| Crystal | Symmetry | System | Method | Remark | Result | lab value |
|---|---|---|---|---|---|---|
| MgCdZrGeO6 | R3, no. 146 | - | r²SCAN | - | density 5.888 g/cm³; mean nearest-neighbour (NN) spacing 1.968 Å; unit-cell parameter a 5.245 Å; unit cell dimension c 14.08 Å; average nearest-neighbor distance at the 6-coordinate Zr site 2.113 Å | - |
| Pb2FeNbO6 | P4/mmm, no. 123 | - | revPBE | not the ground state | theoretical electronic band gap 0.00 eV | PbFe0.5Nb0.5O3 (perovskite, Cm): band gap 2.67 eV (ceramic) |
| MnNiTe2 | R-3m | - | GGA-PBEsol | - | density of states within about 0.2 eV of the Fermi energy 0.519 states/eV per atom; average Fermi velocity 4.533 10⁵ m/s; degree of spin polarisation around EF 14.59 %; maximum atom-resolved spin moment 3.703 μ_B | - |
| YScGaN3 | I4mm | - | GGA-PBEsol | without LO-TO splitting | maximum zone-center phonon frequency (no LO-TO splitting) 599 1/cm | - |
| B-Nb2O5 | - | - | GGA-PBE | - | formation energy per atom -2.69 eV per atom | Nb2O5 (phase not stated): formation enthalpy -1905 kJ/mol (298 K) |
| rock-salt PbSe | - | - | LDA | - | aggregate compressional wave velocity VP 3.427 km s⁻¹; isotropic aggregate VS 1.928 km s⁻¹; elastic-constant Debye temperature TD 211.8 K | longitudinal speed of sound 3220 m/s (NaCl type), transverse speed of sound 1750 m/s (300 K, ultrasonic pulse-echo), Debye temperature 153 K (rock salt, ceramic, calorimetric, low-temperature heat capacity) |
| In3GaP4 | Amm2, no. 38 | at 6 GPa | GGA-PBE | - | unit-cell parameter a 4.021 Å; lattice parameter b 8.056 Å; unit cell dimension c 11.40 Å; density 4.839 g/cm³; mean nearest-neighbour (NN) spacing 2.421 Å; average nearest-neighbor distance at the 4-coordinate P site 2.467 Å | - |
| WMoS3Se | P3m1, no. 156 | -4.5% [0001] uniaxial strain | PBE+D3(BJ) | - | unit-cell parameter a 3.191 Å; unit cell dimension c 11.70 Å; density 7.320 g/cm³; mean nearest-neighbour (NN) spacing 2.421 Å; smallest first-neighbour distance of sulfur 2.401 Å; distance from sulfur to the furthest atom in its first coordination sphere 2.402 Å | - |
| MnFe2PdNi8 | P4mm, no. 99 | +1.5% [001] uniaxial strain | GGA-PBEsol | - | magnetization M 1.21 μ_B/atom | - |
| SnSi2Ge3 | P3m1, no. 156 | (0001)-plane biaxial strain: +3%, cell clamped out of plane | r²SCAN+rVV10 | - | density of states within about 0.2 eV of the Fermi energy 0.028 states/eV per atom | - |
| HfV4C2N3 | R3m | at 8 GPa | GGA-PBEsol | - | volume per atom 9.0 Å³ per atom | - |
| Sn2Ge5Pb | P3m1, no. 156 | - | GGA-PBE | - | density of states within about 0.2 eV of the Fermi energy 0.233 states/eV per atom | - |
| GaAlP2 | P-4m2, no. 115 | at 4.5 GPa | r²SCAN | - | unit-cell parameter a 3.808 Å; unit cell dimension c 5.380 Å; density 3.377 g/cm³; mean nearest-neighbour (NN) spacing 2.331 Å; smallest first-neighbour distance of phosphorus 2.331 Å; distance from phosphorus to the furthest atom in its first coordination sphere 2.331 Å | - |
| WAlN2 | P3m1, no. 156 | (0001)-plane biaxial strain: +2.4% | GGA-PBEsol | - | density of states within about 0.2 eV of the Fermi energy 0.703 states/eV per atom; average Fermi velocity 2.377 10⁵ m/s; energy relative to the unstrained structure 16.20 meV atom⁻¹; average of the two in-plane principal stresses (tension taken as positive) 9.752 GPa | - |
| Ge4SSe2Te | Pm, no. 6 | [100] axis strained by +1.5%, remaining dimensions unchanged | PBE0@PBE | - | theoretical electronic band gap 1.84 eV | - |
| WMoTe4 | - | 2D slab, -1.6% in-plane biaxial strain | Stillinger-Weber (force field) | - | energy relative to the unstrained structure 6.384 meV atom⁻¹; average in-plane stress (tensile positive) -1.790 N/m | - |